DFT results

Experiment gives In0.75Ga0.25P (P63mc) a band gap of 1.6 eV (nanostructure, 10 K, photoluminescence assigned to band-to-band emission).
Q: What does DD-r2SCANH with spin-orbit coupling give for GaIn3P4 (I-42m)?
A: The theoretical VBM–CBM gap is 1.71 eV.

Task: estimate the DFT-PBE result for PtRb2Sb2 (Cmcm).
Answer: theoretical VBM–CBM gap 0.61 eV

Q: What does DFT-PBEsol give for Rb3(OH)3·2H2O (Pm)?
A: The theoretical VBM–CBM gap is 3.75 eV.

Q: What does DFT-r2SCAN give for double perovskite ReCoSr2O6?
A: The theoretical VBM–CBM gap is 0.19 eV.

Q: What does r2SCAN+U give for Mn2O5P (C2/c)?
A: The theoretical VBM–CBM gap is 0.78 eV.

Q: What does DFT-HSE06 give for PtLi2S2 (Immm)?
A: The theoretical VBM–CBM gap is 2.09 eV.

Q: What does r2SCAN+rVV10 give for Mg3SbAs (P3m1)?
A: The theoretical VBM–CBM gap is 0.96 eV.

Task: estimate the DFT-HSE06 result for NbOF3 (Cmcm).
Answer: theoretical VBM–CBM gap 4.04 eV